{"formula": "Br6CdCsSc", "sg": "P312", "xc": "DFT (PBEsol)", "lowest zone-center optical phonon frequency (negative if imaginary) [cm-1]": 30.40}
{"formula": "2H-tungsten telluride", "sg": "P6_3/mmc", "case": "2D sheet, 1-layer", "xc": "DFT-LDA", "electron affinity (EA) [eV]": 3.9}
{"formula": "GaRh5Y6", "sg": "Immm", "case": "(001) surface, 14.5 Å thin film", "xc": "DFT (PBEsol)", "work function φ [eV]": 3.4}
{"formula": "Ge2S2Se6SnZr", "sg": "P1", "xc": "rev-vdW-DF2", "remark": "doubtful: the cell and its end members may not have kept one structure", "energy of mixing ΔE_mix (reference states: GeSnSSe3 and GeZrSSe3, both in space group Cm) [meV atom⁻¹]": 14.73}
{"formula": "clinopyroxene CaGe2O6Zn", "sg": "C2/c", "case": "(001) surface, 5.2 Å thin film", "xc": "r2SCAN meta-GGA", "ionization energy [eV]": 6.8}
{"formula": "AlFe2Ta", "sg": "P4/mmm", "case": "neutral point defect Ta(Al), 32-atom cell, chemical potentials of the pure elements", "xc": "r²SCAN+rVV10", "E_form [eV]": 1.1}
{"formula": "Mg2Zn3SSe4", "sg": "Imm2", "case": "(100) surface, 8.0 Å film", "xc": "GAM", "calculated VBM–CBM gap [eV]": 2.3}
{"formula": "Al3Ga4InP8", "sg": "P-42m", "case": "point defect S(P) (next to 1 Al, 2 Ga and 1 In), site fraction 1/16", "xc": "r2SCAN meta-GGA", "unit-cell edge length a [Å]": 5.545, "cell parameter along the c axis [Å]": 10.95, "average bond length at the dopant site (4 nearest neighbors) [Å]": 2.478, "ΔV_atom/V_atom [%]": 0.117}
{"formula": "C5GeSi5Sn", "sg": "Pm", "case": "point defect Bi(Sn), site fraction 1/4", "xc": "SG4", "remark": "doubtful: it includes the strain energy of another functional's geometry", "substitution energy [eV]": 2.4}
{"formula": "CsRbTe", "sg": "F-43m", "xc": "r2SCAN meta-GGA", "unit-cell edge length a [Å]": 8.777}
{"formula": "BiHfMg", "sg": "P4/nmm", "xc": "r2SCAN meta-GGA", "formation energy per atom [eV atom⁻¹]": -0.3}
{"formula": "InLa3Ru", "sg": "P6_3/mmc", "case": "(10-10) surface, 13.0 Å thin film", "xc": "BLYP", "remark": "doubtful: it includes the strain energy of another functional's geometry", "surface energy [J m-2]": 0.5}
{"formula": "Fe7Ni2", "case": "(0001) slab, t_film ≈ 7 Å, surface ∥ parent {111}_cubic", "xc": "PBEsol+SOC", "magnetic moment [μ_B/atom]": 2.2}
{"formula": "β-NaFeO2-type zinc germanium dinitride", "xc": "r2SCAN meta-GGA", "unit-cell edge length a [Å]": 5.447, "b-axis length [Å]": 6.425, "cell parameter along the c axis [Å]": 5.188, "measured": "a = 6.45, b = 5.462, c = 5.193 Å (ordered orthorhombic, wurtzite-derived, powder X-ray diffraction, on the paper's own axes)"}
{"formula": "Ti5Al2C3", "sg": "R-3m", "case": "Mg substituting for Al, 1 in 8", "xc": "r2SCAN meta-GGA", "substitution energy [eV]": 1.2}
{"formula": "AsIn4N2P", "sg": "P1", "case": "point defect S(N) (site 1 of 2), site fraction 1/8", "xc": "DFT (PBEsol)", "substitution energy [eV]": -2.0}